{"compound": "A15 Nb3Ga", "method": "PET-MAD-S 1.6 (machine-learned potential)", "volume [Å³ per atom]": 17.4, "experimental value": "volume = 17.21 Å³/atom (diffraction)"}